Simulation summary

Calculations on AgNaS (space group Cmcm) with r2SCAN+rVV10 yield a volume of 20.3 Å³/atom.
With DFT (PBE), we obtain for B<sub>3</sub>P<sub>3</sub>N<sub>8</sub> (space group P-6) a formation energy of -0.51 eV/atom.
Calculations on Ti<sub>3</sub>NdSb<sub>4</sub> (space group Fmmm) with DFT (PBE) yield a formation energy of -0.70 eV/atom.
With r2SCAN+rVV10, we obtain for FeCsBr<sub>4</sub> (space group I4<sub>1</sub>/a) a volume of 38.0 Å³/atom. Measurements on FeCsBr4 (Pnma) find a volume of 36.72 Å³/atom (299 K, diffraction).
Calculations on ZrIrP (space group Imm2) with DFT (r2SCAN) yield a net magnetic moment of 0.00 μB/atom.
With DFT (PBE), we obtain for CsZnAlF6 (space group Imma) a net magnetic moment of 0.00 μB/atom.
With hybrid DFT (HSE06), we obtain for aluminium monoxycarbide (Al<sub>2</sub>CO) (space group Pna2<sub>1</sub>) a calculated band gap of 3.93 eV.
Calculations on RbSb (space group P2<sub>1</sub>2<sub>1</sub>2<sub>1</sub>) with hybrid DFT (HSE06) yield a calculated band gap of 1.13 eV. Experiment gives it a band gap of 0.88 eV.
Calculations on Be<sub>2</sub>Ti<sub>2</sub>ZrB<sub>2</sub> (space group Cmmm) with DFT (r2SCAN) yield a formation energy of -0.59 eV/atom.
Calculations on CuCs<sub>2</sub>Sb (space group Cmcm) (temperature: 300, doping: 20) with r2SCAN's bands with HSE06's correction to the gap (with spin-orbit coupling) yield a calculated band gap with spin-orbit coupling, negative for an overlap of 1.83 eV.
Calculations on lead bromide chloride (PbBrCl) (space group P-62m) with G0W0 from r2SCAN (with r2SCAN's spin-orbit coupling added) yield a calculated least direct gap by G0W0 with spin-orbit coupling of 3.63 eV and a calculated excess of the least direct gap over the band gap by G0W0 with spin-orbit coupling of 0.00 eV.
With DFT (r2SCAN), we obtain for Zr2Fe3Si (space group P63/mmc) a shear modulus of 100 GPa and a Young's modulus of 244 GPa.
With vdW-DF3-opt2, we obtain for cadmium dichloride (CdCl<sub>2</sub>) (space group R-3m) a formation energy of -1.26 eV/atom. As measured, it has a formation enthalpy of -93 kcal/mol (291 K).
With DFT (PBE), we obtain for strontium pernitride (SrN<sub>2</sub>) (space group I4/mmm) a formation energy of -0.47 eV/atom.
With DFT (r2SCAN), we obtain for Ni<sub>2</sub>NaKF<sub>6</sub> (space group Pmc2<sub>1</sub>) a calculated band gap of 3.28 eV.
With DFT (r2SCAN), we obtain for CuMg<sub>2</sub> (space group P6<sub>2</sub>22) a net magnetic moment of 0.00 μB/atom.
Calculations on Zr3Ti2Ge3C (space group P63/mcm) with DFT (r2SCAN) yield a volume of 16.3 Å³/atom.
With DFT (r2SCAN), we obtain for CeCo2Al6 (space group Pmma) a net magnetic moment of 0.00 μB/atom.
Calculations on TlBe<sub>4</sub>Ni<sub>2</sub>Mn<sub>3</sub> (space group I4/mmm) with r2SCAN+rVV10 yield a largest atomic moment of 3.62 μB, a magnetisation of 0.00 T, a size of the spin polarisation at Fermi level of 0.0 % and a lead of parallel spins over the best other order of -54 meV per magnetic atom.
Calculations on ferric fluoride (FeF<sub>3</sub>) (space group P6<sub>3</sub>22) with a study of an altermagnet's splitting in HSE06 (with r2SCAN's k-mesh correction) yield a mean altermagnetic splitting in HSE06 of 0.040 eV.
With DFT (r2SCAN), we obtain for MgCr3VS8 (space group R3m) a largest atomic moment of 2.68 μB, a magnetisation of 0.43 T and a lead of parallel spins over the best other order of 14 meV per magnetic atom.
With DFT (r2SCAN), we obtain for silver(I) selenate (Ag<sub>2</sub>SeO<sub>4</sub>) (space group Fddd) a density of 5.77 g/cm³, an energy above competing phases of -55 meV/atom and a cohesive energy of 3.34 eV/atom.
With DFT (r2SCAN), we obtain for Ga<sub>4</sub>V<sub>2</sub>Lu (space group I4/mmm) a largest atomic moment of 1.64 μB, a magnetisation of 0.00 T, a size of the spin polarisation at Fermi level of 0.0 % and a lead of parallel spins over the best other order of -126.5 meV per magnetic atom.
Calculations on Cu<sub>2</sub>LiAs<sub>2</sub> (space group C2/m) (no spin) with r2SCAN+rVV10 yield a formation energy of -0.24 eV/atom.